DFT results

| formula | symmetry | system | method | result | experiment |
|---|---|---|---|---|---|
| NaV2F5 | Imm2 | - | r²SCAN+U | transport spin polarization for the optimal current direction 0.0 %; largest altermagnetic band splitting 0.00 eV; mean altermagnetic spin-splitting energy ⟨ΔE⟩ 0.000 eV; E(lowest non-altermagnetic order) − E(lowest altermagnetic order) -5.1 meV per magnetic atom | - |
| LiMg2GaS4 | I-42m | - | r²SCAN | volumetric mass density 2.45 g/cm^3; energy relative to the most stable decomposition products 21 meV atom⁻¹; cohesive energy per atom 3.87 eV atom⁻¹ | - |
| Li₂S₃Si | #36 | - | r²SCAN | volumetric mass density 1.95 g/cm^3; energy relative to the most stable decomposition products -10 meV atom⁻¹; cohesive energy per atom 3.99 eV atom⁻¹ | density 1.97 g/cm³ (equilibrium orthorhombic, calculated from lattice parameters) |
| LiS₂Sc | #141 | - | r²SCANh | atomic volume 17.8 Å³/atom | - |
| K₂Pd₃Te₄ | #69 | - | HSE06 | calculated direct gap Eg^dir 1.03 eV | - |
| Mg2VN3 | Cmcm | - | r²SCAN | ΔEf -1.12 eV atom⁻¹ | - |
| Mn₃Rb₂S₄ | #69 | - | r²SCAN | magnetization M 0.00 μ_B/atom | - |
| BaMo3O3N2 | Pmna | - | r²SCAN | shear modulus μ 137 GPa; elastic modulus 343 GPa | - |
| CaO3(BrO3) | P21/m | - | HSE06 | calculated direct gap Eg^dir 3.33 eV | - |
| AlFe₂O₄ spinel | #227 | - | r²SCAN+U | largest atom-resolved magnetic moment 3.77 μ_B; saturation magnetisation μ_0M_s 0.00 T; ferromagnetic stabilization energy relative to the lowest competing magnetic order -4 meV per magnetic atom | - |
| Na2In2GeS6 | I-42d | compare: mixture | LDA | volume V calculated within the local density approximation (LDA) 25.01 Å³/atom; LDA formation energy -0.724 eV atom⁻¹ | Na2In2GeS6 (Cc): volume 25.07 Å³/atom (293 K, diffraction) |
| CsAgMnO3 | P21/m | - | HSE06 | largest atom-resolved magnetic moment 2.61 μ_B; saturation magnetisation μ_0M_s 0.00 T; ferromagnetic stabilization energy relative to the lowest competing magnetic order -73 meV per magnetic atom | - |
| HO₂Rh | #160 | - | optB86b-vdW | ΔEf -0.92 eV atom⁻¹ | - |
| Al₃F₁₃Rb₂Tl₂ | #11 | - | r²SCAN+rVV10 | calculated band-gap energy 4.99 eV | - |
| Fe₁₁Ga₅Mn₄ | #83 | - | r²SCAN | ΔEf -0.11 eV atom⁻¹ | - |
| BaMnIrO6 | Imma | - | the learned potential PET-OMATPES, at its own relaxed structure and not DFT's | volume after relaxation with a machine learning potential 13.18 Å³/atom; MLFF-predicted E_form after MLFF relaxation -1.695 eV atom⁻¹; ML-potential decomposition energy (negative if stable, all structures relaxed with the same potential) 61 meV atom⁻¹ | - |